crystal & symmetry & case & method & remark & result & expt. \\
\hline
ScAu2FeO4 & C2/m, monoclinic & - & SevenNet-0 (machine-learned potential) & - & shear modulus (Hill average) 32.16 GPa; Young's modulus (Hill average) 89.30 GPa; Poisson's ratio (Hill average) 0.389; longitudinal speed of sound in a polycrystal 4.549 km/s; transverse speed of sound in a polycrystal 1.943 km/s; elastic Debye temperature 273.8 K & - \\
Ge2SSe3 & - & ultrathin sheet, cell parameters taken from Sn2SSe3 & HSEsol & - & calculated band gap 0.8 eV & - \\
Mg2ZnO3 & P-3m1, trigonal & - & PBE+D3 & - & calculated band gap 2.9 eV & - \\
W2VSi3 & Cm, monoclinic & - & DFT-r2SCAN & - & volume 14 Å³ per atom & - \\
YPb3 & Pm-3m, cubic & - & DFT-r2SCAN & - & lowest optical phonon at the zone centre (negative if imaginary) 64.08 cm⁻¹ & - \\
Sn2PtS4Se2 & - & ultrathin sheet, +0.8% in-plane biaxial strain & HSE06@PBE & - & calculated smallest direct gap 2.402 eV & - \\
CaMnGe2O7 & Ama2, orthorhombic & - & DFT-r2SCAN & - & net moment 0.3 μB per atom & - \\
Cd2HfTiO6 & R3, rhombohedral & (0001)-plane biaxial strain: +2%, cell clamped out of plane & DFT-PBEsol & - & energy relative to the unstrained cell 12.99 meV/atom; mean in-plane stress, positive in tension 8.555 GPa & - \\
MgZnTe2 & P3m1, trigonal & - & DFT-PBEsol & - & lattice constant a 4.396 Å; lattice constant c 21.90 Å; density 4.688 g/cm³; mean distance to the nearest neighbour 2.679 Å; shortest distance from Mg to its first shell of neighbours 2.740 Å; longest distance from Mg to its first shell of neighbours 2.795 Å & - \\
marcasite-type osmium diphosphide & Pnnm, orthorhombic & +1.6% [010] uniaxial strain, lateral dimensions fixed & HSE03 & - & calculated band gap 1.3 eV & unstrained OsP2 (C18, Pnnm): band gap = 1.2 eV \\
InGaAsSb & Pmm2, orthorhombic & biaxially strained by -0.75% in the (010) plane & SCAN & - & calculated band gap 0.0 eV & - \\
stannite-type copper cadmium tin selenide & - & biaxially strained by +0.5% in the (001) plane & DFT (LDA) & - & energy relative to the unstrained cell 0.247 meV/atom; mean in-plane stress, positive in tension 0.338 GPa & - \\
HoAgS2 & I41/amd, tetragonal & cell parameters taken from HoAgSe2 & DFT-PBEsol & - & net moment 1.0 μB per atom & - \\
cubic indium phosphide & F-43m, cubic & - & DFT (LDA) & - & volume 25 Å³ per atom & volume = 25.27 Å³/atom (diffraction) \\
GeP (germanium phosphide) & - & ultrathin sheet, +2.25% in-plane biaxial strain & WC & - & ionization potential 5.6 eV & - \\
AlBN2 & Pmc21, orthorhombic & +2% [100] uniaxial strain & DFT-PBEsol & without LO-TO splitting & top optical phonon 1009 cm⁻¹ & - \\
CsB2C6 & Amm2, orthorhombic & +1.6% [010] uniaxial strain & DFT-PBE & - & uniaxial stress, positive in tension 4.556 GPa & - \\
ScInCS & P3m1, trigonal & - & PBE+D3(BJ) & - & energy of formation -0.4 eV per atom & - \\
MgSnS3 & P1, triclinic & cell parameters taken from MgTiS3 & DFT-HSE06 & - & calculated band gap 1.6 eV & - \\
Ga4Te2SeS & P3m1, trigonal & - & HSE06@PBE & - & calculated band gap 0.5 eV & - \\
chalcopyrite cadmium germanium arsenide & I-42d, tetragonal & biaxially strained by +0.75% in the (001) plane & DFT (LDA) & - & energy relative to the unstrained cell 0.722 meV/atom; mean in-plane stress, positive in tension 0.628 GPa & - \\
PtPd2NiSi2 & P-4m2, tetragonal & biaxially strained by -1.5% in the (100) plane & PET-OMat-S (machine-learned potential) & - & energy relative to the unstrained cell 4.669 meV/atom; mean in-plane stress, positive in tension -3.430 GPa & - \\
InVTe4 & P-6m2, hexagonal & - & PBE+D3(BJ) & - & density of states within about 0.2 eV of the Fermi level 0.733 states/eV per atom; spin polarisation near the Fermi level 11.84 %; largest spin moment on one atom 1.386 μB & - \\
TiNbAlC & P-3m1, trigonal & +1.2% [1-100] uniaxial strain & DFT (LDA) & - & volume 14 Å³ per atom & - \\